TaPt [P4/mmm]; PBE; density 19.00 g/cm^3; E_coh per atom 7.48 eV atom⁻¹; density of states at the Fermi level 0.57 per eV per atom
tetragonal V2NiC2 [I4/mmm]; r2SCAN; average volume per atom 10 Å3/atom
cubic titania [I4_132]; PBE; density 1.17 g/cm^3; E_hull (compound itself excluded from the hull) 179 meV per atom; E_coh per atom 6.72 eV atom⁻¹; vs observed: TiO2 (rutile, P42/mnm): density = 4.23 g/cm³ (natural mineral), cohesive energy = 6.5805 eV per atom (0 K)
tetragonal SrAu2O4 [I4_1/a]; r2SCAN+rVV10; net spin moment 0.0 μB per atom
monoclinic Cd2MnOsO6 [P2_1/m]; r2SCAN; largest altermagnetic splitting between spin-up and spin-down bands 0.16 eV; average altermagnetic spin splitting 0.026 eV; energy gain of the most stable altermagnetic configuration over the lowest non-altermagnetic one 2.1 meV per magnetic atom
La4Mn [P-3m1]; r2SCAN; calculated VBM–CBM gap 0.0 eV
monoclinic Sr2HfReO6 [P2_1/c]; r2SCAN; largest atom-resolved magnetic moment 0.95 Bohr magnetons; saturation magnetic polarisation Js 0.18 T
LiAuF4 [C2/c], element: Au; r2SCAN, harmonic; min ω_opt(Γ) (r2SCAN, < 0 if imaginary) 56 1/cm; highest optical phonon frequency at the Gamma point calculated with r2SCAN without LO/TO splitting 648 1/cm; lowest r2SCAN phonon frequency at zone-boundary points q = G/2 (negative if imaginary) 26 1/cm; max. imag. phonon freq. (r2SCAN, listed as negative, 0 if none) 0 1/cm; max. phonon freq. (r2SCAN) 675 1/cm; average phonon frequency (r2SCAN) 281 1/cm
Ca2CdZn3 [R-3m]; r2SCAN; average volume per atom 21 Å3/atom
orthorhombic Sc2Ga3 [Fdd2]; r2SCAN; net spin moment 0.0 μB per atom
orthorhombic Pt3As2P4 [Pbca]; r2SCAN; net spin moment 0.0 μB per atom
cubic Ba2AuBi [Fm-3m], start: r²SCAN; GW (G0W0 from r2SCAN); calculated VBM–CBM gap 1.0 eV
triclinic CuTcF6 [P-1]; r2SCAN; formation energy from the elements -2.2 eV atom⁻¹
orthorhombic Be4CN4 [Cmcm]; PBE; average volume per atom 6 Å3/atom
cubic Cs2YAlF6 [Fm-3m]; r2SCAN; density 3.95 g/cm^3; E_hull (compound itself excluded from the hull) 358 meV per atom; E_coh per atom 4.61 eV atom⁻¹
cubic cesium titanium(IV) iodide [Fm-3m]; HSE06; calculated VBM–CBM gap 1.8 eV; vs observed: optical gap = 1.02 eV (powder, indirect optical onset)